Computed values

CuMg4Ni2O8 (space group P-1)
functional: r2SCAN
maximum on-site magnetic moment: 1.64 Bohr magnetons
net magnetization: 0.00 T
energy change from FM to the most stable non-FM ordering: -8 meV per magnetic atom

ordered CsBa0.5Sr0.5Bi (space group P4/nmm)
functional: HSE06
theoretical bandgap energy: 1.1 eV

CsFeF3 (space group I4/mcm)
functional: r2SCAN+U
volume: 16 Å³ per atom
experiment: CsFeF3 (P63/mmc): volume 16.31 Å³/atom (diffraction)

Eu2Al3Sn3 (space group Pmmm)
functional: r2SCAN
volume: 23 Å³ per atom